formula	space group	case	method	remark	calculated band gap Eg [eV]	experiment
Sc2Sb2S3Te3	P2/m	-	HSE06+D3(BJ)	-	0.21	-
Ta4VMn5	P4/mmm	+1% biaxial strain in the (001) plane	HSE06	-	0.00	-
Mo3NP	Cmcm	on the lattice of Cr3NP	GGA-PBEsol	-	0.00	-
Mg2CdSn3O6	Cm	-	HSE06+D3	-	2.50	-
hexagonal manganese gallium sulfide Mn2Ga2S5	P6_3/mmc	-	HSE06	not the ground state	1.10	Mn2Ga2S5 (P-3m1): band gap 1.58 eV (powder, diffuse reflectance)
orthorhombic dicalcium cuprate	Immm	at p = 10 GPa	GGA-PBEsol	-	0.00	Ca2CuO3 (Immm) at ambient pressure: band gap 1.7 eV (electron spectroscopy)
monoclinic ordered CdS0.1Se0.1Te0.8	C2/m	-	GGA-PBEsol	-	0.00	-
monoclinic ordered In0.625Ga0.375As	Pm	-	HSE06	-	0.46	-
monoclinic ordered Mg0.25Cd0.75Te0.25Se0.75	Cm	-	PBE0	-	2.33	-
tetragonal Zr4MoGa3 intermetallic	I4/mcm	at p = 8 GPa	HSE12s	-	0.00	-
trigonal cesium rubidium palladium carbide CsRbPdC2	P3m1	-	HISS+SOC	-	2.86	-
rhombohedral HfSn3S7Se	R3m	ε_biax = -2.4% in the (0001) plane	M06-2X	-	3.83	-
orthorhombic ordered CrTa0.5Nb0.5C2	Imma	Imma configuration, 46% heteroatomic pairs	PBEsol+DMFT	-	0.00	-
tetragonal FeRh2Ga3 intermetallic	P4/mmm	keeping the FeRh2Al3 lattice	GGA-PBEsol	-	0.00	-
tetragonal cesium nickel chloride Cs2NiCl5	P4/mmm	-	HISS	-	2.20	-
orthorhombic CrFCl2	Immm	(001) in-plane biaxial strain of +2%, no out-of-plane cell relaxation	HSE06	-	3.29	-